trigonal MnHf2Ba3O9 in #164
functional: rMS-RPBEl
remark: doubtful
me*: 1.03 m_e

(11-20) rhombohedral MoNbTi2C4 surface in #166, film thickness 4.6 Å
functional: HISS
electronic DOS in a window of about ±0.2 eV centered on the Fermi energy: 0.252 states/eV per atom

(1 1 0) tetragonal Co2Mo2W surface in #107, film thickness 8.8 Å
functional: HSE12
remark: doubtful
WF: 4.85 eV

monoclinic NbZr2Te6 in #12
functional: vdW-DF2
electronic DOS in a window of about ±0.2 eV centered on the Fermi energy: 0.645 states/eV per atom

D022 Pd3Nb, Mg-for-Pd substitution (MgPd) (site 2 of 2), 1 out of 27
functional: r2SCAN
length of lattice vector a: 3.888 Å
lattice parameter c: 8.120 Å
average bond length at the dopant site (12 nearest neighbors): 2.803 Å
ΔV_atom/V_atom: 0.518 %

HfPt3Se8 in C2/m, sheet, 2 layers
functional: HSE06+D3
cleavage energy: 0.25 J/m2

rhombohedral Zr2HfS6 in #148, free-standing 2D crystal, layer count 1
functional: N12-SX
theoretical electronic band gap: 2.15 eV

trigonal Cd2RbCsP2 in #164
functional: evGW0@r²SCAN
theoretical largest gap near EF: 0.786 eV
theoretical energy separation between the highest filled and lowest empty states: 0.786 eV

triclinic magnesium metatitanate (MgTiO3) in #2, (1 0 0) face, film thickness 10.0 Å
functional: mTASK
electron affinity: 0.46 eV

hexagonal Mo3TaS6Se2 in #187, I-for-Se substitution (ISe), 1 out of 8
functional: r²SCAN+D3(BJ)
electronic DOS in a window of about ±0.4 eV centered on the Fermi energy: 0.158 states/eV per atom

CaCu7O12 in Im-3, neutral Cu vacancy (6-fold site), 40-atom cell, from the pure elements
functional: LDA
remark: doubtful: it includes the strain energy of another functional's geometry
E_f: 4.52 eV

(0 1 0) orthorhombic AlCoNb surface in #62, film thickness 7.7 Å
functional: r2SCAN
average nearest-neighbor distance ⟨dNN⟩: 2.404 Å
slab thickness d between the centres of the outermost atoms: 6.014 Å
minimum interatomic distance: 2.368 Å

Cd3Hg2Se2Te3 in Cm
functional: r2SCAN
length of lattice vector a: 15.01 Å
b: 4.546 Å
lattice parameter c: 11.07 Å

tetragonal CuPtTi2 in #123, neutral C in an interstitial position (C_i), 32-atom simulation cell, with respect to the elemental phases
functional: PET-OMat-S (machine-learned potential)
E_f: -0.37 eV

NbV2Ga2 in C2/m, (001) surface, 14.5 Å film
functional: PBEsol
electronic DOS in a window of about ±0.2 eV centered on the Fermi energy: 0.901 states/eV per atom

tetragonal titanium trialuminide (TiAl3) in #139
functional: vdW-DF2
electronic DOS in a window of about ±0.4 eV centered on the Fermi energy: 0.409 states/eV per atom

triclinic Sc5SbTe5 in #2, neutral missing Te atom (VTe) (site 3 of 3), 33-atom simulation cell, with respect to the elemental phases
functional: MACE-MPA-0 (machine-learned potential)
E_f: 3.43 eV

monoclinic sodium strontium orthoborate (NaSrBO3) in #12
functional: PBEsol
average volume per atom: 12.1 Å³ per atom

Ag6Al in R-3, (0001) surface, 9.3 Å film
functional: LDA
remark: doubtful: it includes the strain energy of another functional's geometry
surface energy per unit area: 1.33 J/m2

Sr2SiO4 in Fddd
functional: HSE06+BSE
n at 589 nm including e–h interaction: 1.804
experiment: Sr2SiO4 (P21/c): refractive index = 1.732 (at 589 nm, middle principal value, immersion)

Bi2SSeCl2 in P3m1, Sb substituting for Bi (next to 3 Cl and 3 Se), 1 in 8
functional: HSE06+D3
length of lattice vector a: 4.051 Å
lattice parameter c: 12.47 Å
average bond length at the dopant site (6 nearest neighbors): 2.859 Å
ΔV_atom/V_atom: -0.437 %

(1 0 0) monoclinic Al2Au8Mg surface in #12, film thickness 13.8 Å
functional: HSE06
remark: doubtful: it includes the strain energy of another functional's geometry
surface energy per unit area: 0.99 J/m2

orthorhombic Al4CuAg2 in #44
functional: r²SCAN+D3(BJ)-ATM
electronic DOS in a window of about ±0.2 eV centered on the Fermi energy: 0.329 states/eV per atom

LuNi in Pnma, (010) surface, 6.0 Å film
functional: SOGGA
electronic DOS in a window of about ±0.2 eV centered on the Fermi energy: 0.574 states/eV per atom